Computed values

Calculations on Ga2Ca2Se5 in P-3m1 (using the Ca2Al2Se5 cell parameters) with GW (G0W0@r2SCAN) yield a calculated direct band gap of 1.420 eV.

With MACE-MPA-0 (machine-learned potential), we obtain for ordered Sn1.5Si1.5Pb in Amm2 (pressure: 3 GPa) an average volume per atom of 28.9 A^3/atom.

Calculations on LaAlO3 in Imma with PBEsol (remark: without LO-TO splitting) yield a highest optical phonon frequency at Γ of 752 cm^-1.

With HISS, we obtain for Ti3Mo2Pt in P4/mmm (at 2 GPa) (remark: without LO-TO splitting) a highest optical phonon frequency at Γ of 318 cm^-1.

With LDA, we obtain for In2BiSb in P-4m2 an average volume per atom of 35.3 A^3/atom.

With TM, we obtain for Ge4SnSe3Te2 in R3m an electron effective mass m* of 0.29 m₀.

Calculations on NaHS (sodium sulfhydrate) in I4/m (biaxially strained by +1.2% in the (001) plane) with G0W0+BSE yield a refractive index at λ = 589 nm from the Bethe–Salpeter equation of 1.954.

With HSE06, we obtain for RhLi3O4 in Cmmm (+2% biaxial strain parallel to (010), zero out-of-plane strain) a mean nearest-neighbour distance of 1.954 angstrom, a smallest first-neighbour distance of lithium of 1.991 angstrom and a maximum distance from Li to its first-shell neighbors of 2.268 angstrom.

With r2SCAN, we obtain for Pd2CaPGe in I4mm a DOS near EF (about ±0.2 eV) of 0.431 states/eV per atom, an intraband plasma frequency ωp (isotropic average) of 4.603 eV, a basal-plane Drude plasma energy ħω_p of 4.040 eV, a Drude plasma frequency for light polarized along c of 5.560 eV, a bulk resistivity × MFP, directional mean of 14.22 10⁻¹⁶ Ω m² and an in-plane ρλ product of 17.85 10⁻¹⁶ Ω m².

Calculations on GaInCu2Se3S in P1 with HISS yield a calculated direct band gap of 1.839 eV, a direction-averaged hole mass mh (harmonic mean) of 0.403 m₀, a shear modulus (VRH average) of 30.10 GPa, a polycrystalline Young's modulus (Hill) of 78.67 GPa, a polycrystalline Poisson's ratio ν (Hill average) of 0.307 and a longitudinal acoustic velocity (polycrystalline average) of 4.470 km s⁻¹.

Calculations on GaAlB3N5 in R3m (at 10 GPa) with r2SCAN yield a calculated Eg of 2.88 eV.

Calculations on NiYSi in P4/nmm with OFR2 yield an enthalpy of formation of -0.81 eV atom⁻¹.

Calculations on Mo3Nb2Hf in Cmmm with r2SCAN+SOC yield an average volume per atom of 17.1 A^3/atom.

With r2SCAN, we obtain for AgCs5O2Te in P4/mmm an enthalpy of formation of -1.13 eV atom⁻¹.

With r2SCAN+D3(BJ), we obtain for ZnSb2S in R3m an average volume per atom of 27.4 A^3/atom.

Calculations on ScGd5TeO12 in P1 with MACE-MPA-0 (machine-learned potential) yield a transverse sound velocity vt of the polycrystalline aggregate of 2.886 km s⁻¹ and a Debye temperature from elastic constants of 397.7 K.

Calculations on epsilon-indium(II) selenide ([1-100], [0001] shear strain component = +3.38%) with r2SCAN+D3(BJ) (remark: without LO-TO splitting) yield a highest optical phonon frequency at Γ of 229 cm^-1. As measured, unstrained InSe (P-6m2) has a highest zone-centre phonon of 226 cm⁻¹ (Raman scattering).

With r2SCAN+D3(BJ), we obtain for delafossite YCuO2 in R-3m an average volume per atom of 15.2 A^3/atom.

With vdW-DF-cx, we obtain for Zr2TiS5Se in Cm (remark: doubtful) an electron effective mass m* of 0.62 m₀.

With r2SCAN+D3(BJ)-ATM, we obtain for SO2 (sulfurous anhydride) in P212121 (pressure: 4 GPa) a calculated direct band gap of 2.779 eV.

With HSE06, we obtain for GaIn2Ir3Fe3Ti3 in Imm2 a calculated Eg of 1.13 eV.

With LDA, we obtain for foordite tin niobate an enthalpy of formation of -2.85 eV atom⁻¹.

Calculations on ZnAgPdSc in F-43m with r2SCAN yield an enthalpy of formation of -0.50 eV atom⁻¹.

With rVV10, we obtain for Cd3GeI8 in R-3m (biaxially strained by +0.5% in the (0001) plane) a lowest optical-branch frequency at the BZ center (negative for an imaginary mode) of 33.25 cm^-1.

Calculations on Ga2In4P3As3 in P3m1 with r2SCAN50 yield a calculated direct band gap of 3.025 eV.

With HSE06, we obtain for CdInAsS in R3m a lowest optical-branch frequency at the BZ center (negative for an imaginary mode) of 45.36 cm^-1.

With HSE06, we obtain for PoO2 (polonium(IV) oxide) in Fm-3m (biaxially strained by +3% in the (001) plane) a calculated Eg of 2.22 eV.

With r2SCAN, we obtain for Li2CrOBr5 in Cm a largest on-site spin moment of 0.935 μ_B.

With HSEsol, we obtain for Ir3Sc in Pm-3m (using the TiIr3 cell parameters) a calculated Eg of 0.00 eV.

Calculations on AgCuS (copper silver sulfide) in Cmcm with HSE06 yield a calculated direct band gap of 1.200 eV. In experiments on AgCuS (room-temperature orthorhombic (beta), Cmc21), the band gap is 0.9 eV (optical diffuse reflectance).

With AM05, we obtain for CsRbHfCl6 in F-43m (remark: doubtful) an electron effective mass m* of 1.99 m₀.

With LDA, we obtain for AgNaF6 in R-3 (uniaxial strain ε = +2% along [1-100]) a calculated direct band gap of 1.510 eV.